First-principles data

When K2Mn(SO4)2·2H2O (space group P-1, triclinic) is calculated with r²SCAN+U, the average volume per atom is 11.8 A^3/atom. Measurements on it find a volume of 11.94 Å³/atom (diffraction).